* α-Ti (P63/mmc), +0.5% biaxial strain in the (0001) plane: DFT (PBE) average volume per atom 17.4 Å³/atom [measured: unstrained Ti (P63/mmc): volume 17.66 Å³/atom (diffraction)]
* AlInGa2O6 (aluminum indium gallium oxide) (No. 146): MACE-MPA-0 (machine-learned potential) bulk modulus K 184 GPa
* strontium zirconium trioxide (P4mm): DFT (PBE) mass per unit volume 5.145 g cm⁻³, average nearest-neighbour interatomic distance 2.187 Å, unit-cell parameter a 4.162 Å, cell length c 4.227 Å, minimum pair distance r$_{min}$ around Zr sites 2.024 Å [measured: SrZrO3 (Pnma): density 5.45 g/cm³]
* MoSTe (P3m1), -0.5% biaxial strain in the (0001) plane: PBE+D3(BJ) ε$_⊥$ (normal to the (0001) plane) 0.217 %